First-principles data

We ran HSE06 with spin–orbit coupling on Ti2TlC MAX phase and found that its Seebeck coefficient Sa of the undoped material at 300 K is 9 uV/K.

When electron transport in Ca2Zn2P3 [C2/m, #12] is calculated with HSE06 with spin–orbit coupling, the thermopower at 300 K for a doping level of 1e+21 cm⁻³ is -9 uV/K.

When double perovskite Cs2TlAgBr6 (HSE06-optimized structure) is calculated with G₀W₀@HSE06, the theoretical direct gap Eg^dir is 0.87 eV. As measured, it has a band gap of 0.95 eV.

When K2PtTe2 [Immm] is calculated with HSE06 with spin–orbit coupling, the intrinsic σ/τ at 600 K is 2.4e-05 ×10¹⁸ per Ω m s and the intrinsic σ/τ at 900 K is 0.0037 ×10¹⁸ per Ω m s.

We ran HSE06 hybrid DFT on CoRhF6 [P-1, #2] and found that its theoretical direct gap Eg^dir is 1.10 eV.

When the 197Au Mössbauer spectrum of TaMoAu [P21/m] is calculated with r2SCAN meta-GGA, the QS(Au) is -1.02 mm/s, the Vzz at the Au nucleus is -9.58 ×10²¹ V/m² and the quadrupole asymmetry parameter for gold is 0.00.

When TaAg2Au8 [Immm, #71] is calculated with r2SCAN meta-GGA, the quadrupole asymmetry parameter for silver is 0.06.

When FePd4Zn [P4/mmm, #123] is calculated with r2SCAN with spin–orbit coupling, the m_orb(Fe) for M ∥ c is 0.049 μB and the Fe orbital moment for magnetization along the a axis is 0.038 μB.

We ran r2SCAN with spin–orbit coupling on NiPdAu [Cmcm, #63] and found that its magnetic anisotropy constant K is 0.22 MJ/m³, its anisotropy energy E_ani is 0.059 meV per magnetic atom, its anisotropy field is 2.0 T, its magnetic hardness parameter √(K/(μ₀M_s²)) is 1.96 and its upper limit of the energy product is 14 kJ/m³.

We ran HSE06 with spin–orbit coupling on electron transport in Ba4P2O [Cmce, #64] and found that its maximum S²σ/τ at 900 K is 17 ×10¹⁰ W/(m K² s).

We ran r2SCAN with spin–orbit coupling on FeCu2Al3 [P4/mmm, #123] and found that its magnetic anisotropy constant K is 0.077 MJ/m³ and its anisotropy energy E_ani is 0.036 meV per magnetic atom.

We ran r2SCAN meta-GGA on Al2CrS4 [I-4, #82] and found that its single-axis rms displacement u_rms (Al, 298 K) is 0.103 angstrom, its single-axis rms displacement u_rms (Cr, 298 K) is 0.128 angstrom and its single-axis rms displacement u_rms (S, 298 K) is 0.110 angstrom.